First-principles data

Crystal  Space group  Case  Method  Volume per atom [Å³ per atom]  experimental value
alpha-Bi  -  -  rSCAN  37  volume = 35.38 Å³/atom (diffraction)
monoclinic LaS8Ta2Y  Cm  -  PBE  24  -
tetragonal GeSiW  I4mm  -  SevenNet-l3i5 (machine-learned potential)  14  -
Y2Ni2SiTe  R3m  -  PET-MAD-S 1.6 (machine-learned potential)  20  -
hexagonal AuMg3  P6_3/mmc  -  PBE  20  volume = 19.72 Å³/atom (diffraction)
tetragonal Al3GaS4  I-42m  at 5 GPa  PBEsol  17  -
monoclinic As3GaIn4Sb2  Cm  under biaxial strain of -1.6% in the (010) plane  PET-OMAD-S+D3(BJ) (machine-learned potential)  28  -
orthorhombic O6PbSrTi2  Pmm2  -  PBE  14  -